Simulation summary

Zn₂ScAs₂ [P3̄m1] | HSE06 | density of states N(E) averaged over approximately EF ± 0.4 eV: 0.343 states/eV per atom
La2AsTe [R-3m] | PET-OMAD-S (machine-learned potential) | formation energy: -1.5 eV atom⁻¹
Hf₂Ge [I4/mcm], Bi_{Hf} center, sublattice concentration 1/16 | LDA | density of states N(E) averaged over approximately EF ± 0.4 eV: 0.470 states/eV per atom
Pd₃In(311) surface [Pm3̄m], d_slab = 4.8 Å | r2SCAN+SOC (remark: doubtful: it includes the strain energy of another functional's geometry) | surface formation energy: 1.5 J m⁻²
W₃MoO₈ [Cm], neutral V_{W} center (site 1 of 3), 36 atoms per supercell, pure elements as reference | r²SCAN | E_f: 0.4 eV
SnO2 [P6222] | r²SCAN | V/N: 23 Å³/atom [expt.: SnO2 (P42/mnm): volume = 11.92 Å³/atom (diffraction)]
PtNi3Si4 [P21/m], (010) surface, 8.5 Å film | r2SCAN+rVV10 | surface formation energy: 2.1 J m⁻²
Mg₅Zn(112̄0) surface [P6̄m2], d_slab = 6.3 Å | HSE06 | density of states N(E) averaged over approximately EF ± 0.2 eV: 0.398 states/eV per atom
Co₄Pd(112̄0) surface [R3̄m], d_slab = 7.6 Å | r²SCAN | net magnetization: 1.6 Bohr magnetons per atom
Ba₂HfOS₃ [Immm] | PBEsol | V/N: 23 Å³/atom
Hf4ZrC5 [I4/m], (110) surface, 20.7 Å film | HSEsol | theoretical bandgap: 0.0 eV
YHf5N6 [C2/m] | r²SCAN | a-axis lattice constant: 5.604 Å | b-axis lattice constant: 9.701 Å | lattice parameter c: 5.613 Å | density: 12.30 g cm⁻³ | average nearest-neighbour interatomic distance: 2.244 Å | conventional-cell β: 109.5 °
B₂AlIn₅Sb₄As₄ [Imm2] | PET-OMat-S (machine-learned potential) | formation energy: 0.1 eV atom⁻¹
BaUSi₂O₈ [Cmcm], neutral Siᵢ center, 24 atoms per supercell | HSE06 | theoretical energy of the lowest unoccupied state relative to the highest occupied state: 0.909 eV
Sr₄SiGe₃ [Pmm2], As_{Ge} center (site 3 of 3), sublattice concentration 1/12 | r²SCAN | substitution energy: -0.4 eV
Ta₂MoCo₉ [P4/mmm] | r²SCAN | a-axis lattice constant: 3.585 Å | lattice parameter c: 10.74 Å
La₅SnTe₄(100) surface [I4/m], d_slab = 10.2 Å | LDA (remark: doubtful) | density of states N(E) averaged over approximately EF ± 0.2 eV: 0.499 states/eV per atom
Ba4Zn3 [R-3m], neutral Ba vacancy (7-fold site), 28-atom cell | HSE06 | density of states N(E) averaged over approximately EF ± 0.4 eV: 0.900 states/eV per atom
LuPb2 [I4/mmm] | vdW-DF2 | theoretical bandgap: 0.0 eV
Sc2HfNiCu2Al3 [Cm], neutral Ni-on-Cu antisite, 27-atom cell | r²SCAN | average outward relaxation of the first-neighbor shell around the defect: -0.036 Å | maximum host-atom displacement Δr_max: 0.064 Å
SrNi₂Si₂ [I4/mmm] | MACE-MPA-0 (machine-learned potential) | compression modulus: 65 GPa
In₃Al₂AsSb₄(100) surface [C2], d_slab = 19.8 Å | HISS | IP: 5.2 eV
HfSnS₃Se(110) surface [Imm2], d_slab = 15.6 Å | PET-OMAD-S (machine-learned potential) | surface formation energy: 0.4 J m⁻²
SrPtSb(112̄0) surface [P6̄m2], d_slab = 6.8 Å | PBEsol | surface formation energy: 1.0 J m⁻²